{"formula": "Ge3SSeTe", "case": "Ga dopant on a Ge site (next to 3 Se) in a sheet, substitution level 1/12", "xc": "rev-vdW-DF2", "remark": "doubtful", "ΔE_sub [eV]": -0.40}
{"formula": "(110)-oriented SnHfS4 surface", "sg": "Imma, orthorhombic", "case": "10.3 Å slab", "xc": "r²SCAN", "average nearest-neighbor distance ⟨d_NN⟩ [angstrom]": 2.447, "slab thickness between the outermost nuclei [angstrom]": 8.575, "separation of the closest pair of atoms [angstrom]": 2.389}
{"formula": "(001)-oriented CaC2-type BaO2 surface", "case": "6.9 Å slab", "xc": "MACE-MPA-0 (machine-learned potential)", "surface energy [J/m^2]": 0.37}
{"formula": "GaYO3", "sg": "R32, rhombohedral", "case": "neutral vacancy on the Ga sublattice, 40-site supercell", "xc": "r²SCAN", "cell spin magnetic moment [Bohr magnetons]": 3, "max. atomic spin moment m_s [Bohr magnetons]": 0.474}
{"formula": "SnSi3C2Ge2", "sg": "P3m1, trigonal", "case": "Sb dopant on a Sn site, substitution level 1/4", "xc": "RPBE", "remark": "doubtful: it includes the strain energy of another functional's geometry", "ΔE_sub [eV]": 1.35}
{"formula": "(100)-oriented InScY2N4 surface", "sg": "I-4m2, tetragonal", "case": "9.6 Å slab", "xc": "PBE0+D3(BJ)", "calculated lowest direct bandgap [eV]": 2.761}
{"formula": "Ge2SiN4", "sg": "R3m", "case": "Al substituting for Si (6-fold site), 1 in 4", "xc": "GGA-PBEsol", "cell length a [angstrom]": 5.731, "length of lattice vector c [angstrom]": 14.02, "average nearest-neighbor distance at the 6-coordinate dopant site [angstrom]": 1.993, "change in cell volume per atom [%]": 1.144}
{"formula": "Sc2Ge2Se5", "sg": "P-3m1", "case": "sheet, 2 layers", "xc": "rev-vdW-DF2", "ionisation energy [eV]": 5.99}
{"formula": "Nb", "sg": "Im-3m", "case": "W substituting for Nb, 1 in 32", "xc": "GGA-PBEsol", "ΔE_sub [eV]": -0.08}
{"formula": "(11-20)-oriented Ge3C surface", "sg": "P3m1, trigonal", "case": "3.6 Å slab", "xc": "vdW-DF-cx", "ionisation energy [eV]": 4.52}
{"formula": "Pt3NaB", "sg": "P6/mmm, hexagonal", "case": "neutral vacancy on the Na sublattice (14-fold site), 30-site supercell", "xc": "LDA", "electronic density of states near the Fermi level (within about 0.4 eV) [states/eV per atom]": 0.303}
{"formula": "Fe3C", "case": "film with its surfaces parallel to the (100) planes, ~8 Å thick, outermost Fe replaced by Ru", "xc": "revPBE", "net spin moment [μB per atom]": 1.35}
{"formula": "PbCs2O3", "sg": "Cmcm, orthorhombic", "xc": "MS2", "remark": "doubtful: it includes the strain energy of another functional's geometry", "formation energy per atom [eV per atom]": -1.35}
{"formula": "(11-20)-oriented SnSiC2 surface", "sg": "P3m1, trigonal", "case": "6.7 Å slab", "xc": "PBE0@PBE", "electron affinity (EA) [eV]": 3.72}
{"formula": "(001)-oriented PtPdTe2 surface", "sg": "C2/m, monoclinic", "case": "20.3 Å slab", "xc": "GGA-PBEsol", "electronic density of states near the Fermi level (within about 0.2 eV) [states/eV per atom]": 0.548}
{"formula": "WO3", "sg": "Pm-3m, cubic", "case": "neutral vacancy on the W sublattice, 32-site supercell", "xc": "GGA-PBEsol", "average outward breathing displacement of the defect's nearest neighbours [angstrom]": 0.024, "maximum host-atom displacement [angstrom]": 0.024}
{"formula": "(100)-oriented Cu2Sb-type Fe2As surface", "case": "9.2 Å slab", "xc": "GGA-PBEsol", "remark": "doubtful: it includes the strain energy of another functional's geometry", "surface energy [J/m^2]": 1.75}
{"formula": "Cd2MgO3", "sg": "Cm, monoclinic", "xc": "GGA-PBE", "formation energy per atom [eV per atom]": -1.55}
{"formula": "CrNaSe2", "sg": "R-3m, rhombohedral", "case": "Te dopant on a Se site, substitution level 1/14", "xc": "HSE06", "calculated maximum gap around the Fermi energy [eV]": 1.329, "calculated occupied-unoccupied gap [eV]": 1.329, "cell spin magnetic moment [Bohr magnetons]": 21, "max. atomic spin moment m_s [Bohr magnetons]": 3.071}
{"formula": "zinc-blende GaAs", "sg": "F-43m", "case": "(110) surface, 6.0 Å film", "xc": "GGA-PBEsol", "ionisation energy [eV]": 5.03, "experimental value": "ionisation energy 5.47 eV ((110) face)"}
{"formula": "(010)-oriented TiZrSi4 surface", "sg": "Amm2, orthorhombic", "case": "3.6 Å slab", "xc": "GGA-PBEsol", "electronic density of states near the Fermi level (within about 0.2 eV) [states/eV per atom]": 0.956}
{"formula": "SnZrSr2O6", "sg": "P4/mmm, tetragonal", "xc": "GGA-PBEsol", "incompressibility [GPa]": 162}
{"formula": "(100)-oriented MoNiSr2O6 surface", "sg": "I4/m, tetragonal", "case": "5.6 Å slab", "xc": "GGA-PBE", "remark": "not the ground state", "ionisation energy [eV]": 4.21}
{"formula": "(001)-oriented SiGe surface", "sg": "Pmma, orthorhombic", "case": "H-terminated 22.4 Å slab", "xc": "GGA-PBE", "electron affinity (EA) [eV]": 3.83}
{"formula": "SnTiS4", "sg": "C2/m, monoclinic", "case": "freestanding sheet, 1 monolayer", "xc": "LDA", "cleavage energy [J/m^2]": 0.33}
{"formula": "(110)-oriented NiCo3 surface", "sg": "P4/mmm, tetragonal", "case": "5.2 Å slab", "xc": "GGA-PBEsol", "calculated band gap E_g [eV]": 0.00}
{"formula": "Al3Ga2InP2N4", "sg": "Cm, monoclinic", "xc": "PET-MAD-S 1.6 (machine-learned potential)", "incompressibility [GPa]": 133}
{"formula": "(110)-oriented zinc-blende CdTe surface", "sg": "F-43m, cubic", "case": "6.9 Å slab", "xc": "PBE0@PBE", "electron affinity (EA) [eV]": 3.11, "experimental value": "CdTe (F-43m): electron affinity 4.28 eV (p-type)"}
{"formula": "In2SbAs", "sg": "P-4m2, tetragonal", "case": "neutral vacancy on the As sublattice, 32-atom supercell, elemental reference states", "xc": "r2SCAN+D3(BJ)", "remark": "doubtful: it includes the strain energy of another functional's geometry", "formation enthalpy [eV]": 2.64}
{"formula": "Zn4Mg3O7", "sg": "Cm, monoclinic", "case": "N dopant on an O site (site 1 of 7), 7.14% N doping", "xc": "LDA", "cell spin magnetic moment [Bohr magnetons]": 1, "max. atomic spin moment m_s [Bohr magnetons]": 0.574}
{"formula": "(11-20)-oriented Al2GaP3 surface", "sg": "P3m1, trigonal", "case": "7.8 Å slab", "xc": "WC", "ionisation energy [eV]": 5.63}
{"formula": "Si4Sn3Ge", "sg": "Pm", "xc": "SCAN", "remark": "doubtful: it includes the strain energy of another functional's geometry", "mixing energy relative to SiSn and SiGe in the R-3m structure [meV atom⁻¹]": 29.14}